Computed values

When S(As)× in La6As2SeS3 [C2/m] (36-atom cell) is calculated with LDA, the density of states within about 0.4 eV of the Fermi level is 0.427 states/eV per atom.
When a (100) film of strontium rhodium copper oxide (Sr2RhCuO6) (about 10 Å thick, with S for the outermost O) is calculated with HSE06, the largest spin moment on one atom is 1.120 μB.
When Cs substituting for Ba (8-fold site) in Ba3Zn2Sn2 [C2/m] (1 in 12) is calculated with r2SCAN+SOC, the density of states within about 0.4 eV of the Fermi level is 0.529 states/eV per atom.
We ran mBEEF on Sb(Mg) (site 2 of 2) in magnesium cadmium zinc oxide (Mg6CdZnO8) [Cmmm] (1 in 12) and found that its theoretical widest gap near the Fermi level is 1.402 eV and its theoretical gap between filled and empty levels is 0.000 eV.
We ran PBEsol on a (010)-oriented η-Sn4Au surface [Ccce] (11.7 Å film) (remark: doubtful) and found that its density of states within about 0.2 eV of the Fermi level is 0.508 states/eV per atom.
We ran HSE06+D3(BJ) on Br(O) (site 1 of 2) in tritin tetroxide [P21/c] (1 in 16) and found that its theoretical widest gap near the Fermi level is 1.634 eV and its theoretical gap between filled and empty levels is 0.000 eV. When Sn3O4 (P21/c) is measured, the band gap is 2.46 eV (powder, nanostructure, UV-vis diffuse reflectance).
When a sheet of vanadium manganese bromide (V2MnBr6) [C2/m] (1 layer) is calculated with SOGGA (remark: not the ground state), the net moment is 1.2 μB/atom.
When v(Ba)× in Ba2Ag3Al4Sn intermetallic [P-4m2] (30-atom cell) is calculated with r2SCAN+SOC, the density of states within about 0.4 eV of the Fermi level is 0.510 states/eV per atom.
We ran r²SCAN on the (110) surface of strontium ruthenium hydride (Sr2RuH6) [Fm-3m] (10.6 Å film) and found that its ionization energy is 4.0 eV.
When SnZnCs2Te3Se [Cm] is calculated with r²SCAN, the volume is 38 Å³/atom.
We ran LDA on a sheet of AsP3 [Pm] (1 layer) (remark: doubtful) and found that its ionization energy is 5.7 eV.
When Li(i)× in LaOH [R-3m] (24-atom cell) is calculated with PBEsol, the net spin moment of the cell is 1 μB and the largest spin moment on one atom is 0.035 μB.
We ran HSE06 on lutetium bismuth oxide (LuBiO4) [P2/c] (remark: doubtful) and found that its theoretical band gap is 2.3 eV.
When BaCaZn intermetallic [I4mm] is calculated with PBEsol, the density of states within about 0.2 eV of the Fermi level is 0.967 states/eV per atom, the mean Fermi velocity is 3.696 10⁵ m/s, the shear modulus (Hill average) is 13.49 GPa, the Young's modulus (Hill average) is 33.14 GPa, the elastic constant C11 is 40.11 GPa and the elastic constant C12 is 11.05 GPa.
We ran PET-OMAD-S (machine-learned potential) on scandium tin silicide (Sc6Sn2Si) [P-62m] and found that its volume is 22 Å³/atom.
We ran rSCAN on Sn2ZrS2Se4 [Cm] (remark: doubtful: it includes the strain energy of another functional's geometry) and found that its energy of formation is -0.8 eV/atom.
When a sheet of AsSeCl [P3m1] (3 layers) is calculated with LDA (remark: doubtful), the work function is 4.2 eV.
We ran PBEsol+DMFT on Zn(Al) in NbCo4Al intermetallic [F-43m] (1 in 4) and found that its largest lasting moment of a d shell in the paramagnet is 0.324 μB and its largest instantaneous moment of a d shell is 1.756 μB.
We ran PBEsol on Nb(Ta)× in tantalum niobium germanide (TaNb4Ge3) [C2/c] (32-atom cell) and found that its density of states within about 0.4 eV of the Fermi level is 0.551 states/eV per atom.
When Si2GeO6 [Cm] is calculated with HSE06 (remark: doubtful: it includes the strain energy of another functional's geometry), the energy of mixing from GeO2 and SiO2 in the C2/m structure is 25.76 meV/atom.
When Ga substituting for W in WMoS2Se2 [Pmn21] (1 in 4) is calculated with SCAN+rVV10 (remark: doubtful: it includes the strain energy of another functional's geometry), the substitution energy is 4.1 eV.
When v(Cd)× in cesium calcium cadmium sulfide (Cs2CaCd2S4) [C2/m] (36-atom cell) is calculated with r2SCAN+rVV10 (remark: doubtful: the moment doesn't fit the electron count, so bands are partly filled on this k-mesh), the net spin moment of the cell is 1.435 μB and the largest spin moment on one atom is 0.674 μB.
We ran MACE-MPA-0 (machine-learned potential) on WRu2 intermetallic [I41/amd] and found that its volume is 15 Å³/atom.
We ran HSEsol on the (001) surface of Rh8Sn intermetallic [I4/mmm] (3.8 Å film) (remark: doubtful: the k-mesh, or the interpolation on it, may be too coarse) and found that its density of states within about 0.2 eV of the Fermi level is 0.989 states/eV per atom.
When a (010)-oriented disodium cyanamide surface [C2/m] (9.9 Å film) is calculated with r2SCAN+rVV10, the ionization energy is 4.5 eV.
We ran LDA (VWN) on Cu(Fe) (next to 8 Fe) in D03 GaFe3 (1 in 24) and found that its density of states within about 0.4 eV of the Fermi level is 1.000 states/eV per atom, its spin polarisation near the Fermi level is -23.37 %, its net spin moment of the cell is 43.69 μB and its largest spin moment on one atom is 2.373 μB.
We ran MS1 on F substituting for O in SrRu2O6 [P-31m] (1 in 18) (remark: doubtful: it includes the strain energy of another functional's geometry) and found that its substitution energy is -2.2 eV.
When a (0001)-oriented hexagonal niobium disilicide surface (13.1 Å film) is calculated with r2SCAN+rVV10 (remark: doubtful: it includes the strain energy of another functional's geometry), the surface energy is 2.6 J/m2.
We ran optPBE-vdW on ZnCd4Se2Te3 [R3m] (remark: doubtful: the gap is so narrow that the bands may be inverted) and found that its mean electron mass is 0.04 m_e.
When La4B2O5 [C2/m] is calculated with SevenNet-l3i5 (machine-learned potential), the elastic Debye temperature is 365.8 K.
We ran HSE06 on the (110) surface of inverse Heusler Fe2CoSi [F-43m] (3.9 Å film) and found that its net moment is 1.9 μB/atom.
We ran LDA on the (11-20) surface of indium chromium oxide (InCrO2) [R-3m] (6.0 Å film) and found that its spin polarisation near the Fermi level is 62.71 % and its largest spin moment on one atom is 2.901 μB.